Computed values

compound & symmetry & case & functional & remark & result & experiment \\
\hline
Zn2AsBr & R3m & - & optB88-vdW & - & bulk modulus B$_0$ 37 GPa & - \\
Hf3VO8 & Pmm2 & - & MACE-MPA-0 (machine-learned potential) & without LO-TO splitting & maximum zone-center phonon frequency (no LO-TO splitting) 721 cm^-1 & - \\
trirutile NiTa$_2$O$_6$ & - & FM spin arrangement & r2SCAN0 & - & calculated band gap 5.42 eV & - \\
In$_4$Ga$_3$ScN$_8$ & Pm & - & DFT-LDA & - & calculated band gap 0.48 eV & - \\
KLuS2 & R-3m & +3% biaxial strain in the (10-10) plane, other dimensions held & DFT (r2SCAN) & - & total energy per atom referenced to zero strain 15.43 meV/atom; ⟨σ$_∥$⟩ (tension positive) 3.104 GPa & - \\
wurtzite BeSe & - & - & DFT (PBEsol) & - & formation energy per atom -0.80 eV/atom & - \\
CdSn$_4$S$_5$ & I4/mmm & (001)-plane biaxial strain: +1.5% & vdW-DF-C09 & - & volume 24.3 Å3/atom & - \\
Cd$_3$HgZnSe$_5$ & Cc & - & PET-OMAD-S (machine-learned potential) & - & volume 27.0 Å3/atom & - \\
PbSe & F-43m & - & RPBE & doubtful: the cell is unstable against strain in DFT & elastic stiffness c11 33.09 GPa; elastic stiffness c12 28.53 GPa; elastic stiffness c44 -3.71 GPa & - \\
Lu$_4$CoGa$_{12}$ & Im$\bar{3}$m & - & DFT (PBE) & - & length of lattice vector a 8.489 Å & - \\
Sc$_3$P$_2$ & P4/m & (001)-plane biaxial strain: -0.5% & DFT (PBE) & - & length of lattice vector a 10.06 Å; lattice parameter c 3.775 Å; crystal density 3.423 g/cm3; mean NN distance 2.613 Å; d$_{min}$(Sc–first shell) 2.554 Å; maximum distance from Sc to its first-shell neighbors 3.047 Å & - \\
theta-Ni2Si & P63/mmc & - & PET-OMat-S (machine-learned potential) & - & volume 10.9 Å3/atom & volume = 10.22 Å³/atom (diffraction) \\
BaCaNb$_2$O$_6$ & Amm2 & using the BaCaTi$_2$O$_6$ cell parameters & DFT (PBE) & - & mean NN distance 2.127 Å; mean distance d$_{avg}$ of the 6 nearest atoms from the Nb site 1.991 Å & - \\
LiTaO$_3$ & Pnma & - & DFT (PBEsol) & doubtful & harmonic mean of the directional hole effective masses 2.511 m₀ & - \\
Al$_4$PAs$_3$ & Amm2 & - & DFT-LDA & - & calculated band gap 1.33 eV & - \\
MoReSe$_4$ & P$\bar{6}$m2 & under 1.5 GPa & rev-vdW-DF2 & - & volume 19.6 Å3/atom & - \\